According to DFT (PBEsol), rhombohedral Be₂Zn₃S₄Te (R3m) has a k (193 nm) of 2.420. At the r2SCAN meta-GGA level, CsCl-type iron monoaluminide (+1% uniaxial strain along [110]) shows a DOS within ~0.2 eV of E_F of 1.002 states/eV per atom, an average Fermi velocity of 3.042 10⁵ m/s, a spin polarization near the Fermi level of -81.91 %, a maximum atom-resolved spin moment of 0.897 μB, an elastic strain energy of 0.153 meV per atom and a longitudinal stress in uniaxial tension (+) or compression (−) of -0.429 GPa. Experimentally, unstrained FeAl (Pm-3m) has an ordered moment of 0 μB (for Fe). At the r2SCAN meta-GGA level, orthorhombic Zr₃Ni₄Ge₂Si₂ (Immm) (+2% biaxial strain in the (010) plane) shows a volume per atom of 15 Å^3/atom. At the HSE06+D3 level, monoclinic HfZr₃Se₁₂ (Cm) (-1.5% uniaxial strain along [010]) shows a longest Se bond length in the first coordination shell of 2.878 Å and a ⟨ε_⊥⟩ of 0.327 %. According to HSE06 hybrid DFT, BaSrAs2O6 (Cm) has a calculated minimum direct band gap of 2.941 eV and a median of the optical transition energies of 9.030 eV. According to r2SCAN meta-GGA, orthorhombic HfSi₃C₄ (Amm2) has an elastic Debye temperature θ_D of 626.8 K. At the HSE06 hybrid DFT level, trigonal Sn₄Pb₂STe₅ (P3m1) (-3% uniaxial strain along [11-20]) (remark: doubtful: the cells may differ in a second way, such as a distortion that only some of them made, so their differences needn't come from the stated change) shows a calculated band gap of 0.3 eV. According to DFT (PBEsol), hexagonal Co₃Pd (P6₃/mmc) (no spin) has a volume per atom of 11 Å^3/atom. At the r2SCAN meta-GGA level, Co7Al (Fm-3m) (-0.8% biaxial strain in the (001) plane) shows a DOS within ~0.2 eV of E_F of 0.660 states/eV per atom, a spin polarization near the Fermi level of -60.94 %, a maximum atom-resolved spin moment of 1.874 μB, an elastic strain energy of 0.475 meV per atom and a mean biaxial stress (tension positive) of -1.002 GPa. According to AM05, tetragonal Ti₃Co₄ (I4/mmm) has a net spin moment of 0.6 Bohr magnetons per atom. At the PET-OMat-S (machine-learned potential) level, rhombohedral Lu₃HfZn₂Al₆ (R3m) shows a G_VRH of 66.54 GPa, a Hill-averaged Young's modulus of 159.9 GPa, a C11 of 178.8 GPa, a C12 of 42.12 GPa, a C13 of 46.12 GPa and a C33 of 178.7 GPa. At the r2SCAN meta-GGA level, tetragonal CoPt₂Ni₉ (P4/mmm) (+1.6% uniaxial strain along [100]) shows a volume per atom of 12 Å^3/atom. At the r²SCAN+rVV10 level, orthorhombic monogermane (Cmcm) shows a DOS within ~0.2 eV of E_F of 0.125 states/eV per atom and a relative total energy (P212121 phase taken as zero) of 238.6 meV per atom. According to HSE06 hybrid DFT, orthorhombic BaSrCd₂Zn₂N₄ (Amm2) has a calculated band gap of 0.0 eV. At the HSE06 hybrid DFT level, hexagonal K₂AgAuSe₂ (P6̄m2) shows a bulk modulus B of 32 GPa. At the MEAM (force field) level, Mn5Fe (Cm) (+1.6% biaxial strain in the (100) plane) shows an elastic strain energy of 2.643 meV per atom and a mean biaxial stress (tension positive) of 2.027 GPa. At the HSE06+BSE level, orthorhombic CaMgTi₄O₁₀ (Amm2) shows a lowest direct exciton binding energy of 1.343 eV, an energy of the first bright exciton of 4.013 eV and a real part of the complex refractive index at 589 nm with excitonic effects of 1.980. According to DFT-LDA, tetragonal Cu₂PtAl₃ (P4/mmm) has a DOS within ~0.2 eV of E_F of 0.249 states/eV per atom. According to EAM (force field), rhombohedral MgTi₃Fe₄ (R3̄m) (remark: without LO-TO splitting) has a top zone-centre optical mode of 371 cm-1. According to DFT-LDA, cubic LiZrIrSi (F4̄3m) has a C44 of 114.8 GPa, a Voigt-Reuss-Hill Poisson ratio ν_VRH of 0.303, a polycrystalline longitudinal sound velocity of 5.740 km s⁻¹, a transverse acoustic velocity v_T in polycrystalline form of 3.052 km s⁻¹ and an elastic Debye temperature θ_D of 418.2 K. At the GW (G0W0@r²SCAN) level, NaLiGeTeO6 (R3) (+2% biaxial strain in the (0001) plane, other dimensions held) shows a calculated minimum direct band gap of 6.029 eV. According to DFT (PBEsol), cubic LiTiIrSn (F4̄3m) (remark: without LO-TO splitting) has a top zone-centre optical mode of 409 cm-1. According to vdW-DF-cx, Sr3Ag2Zn2P4 (P-3m1) (+1.2% biaxial strain in the (10-10) plane) has a DOS within ~0.4 eV of E_F of 0.090 states/eV per atom. At the DFT (PBEsol) level, CoCu5 (P4/mmm) shows a volume per atom of 11 Å^3/atom.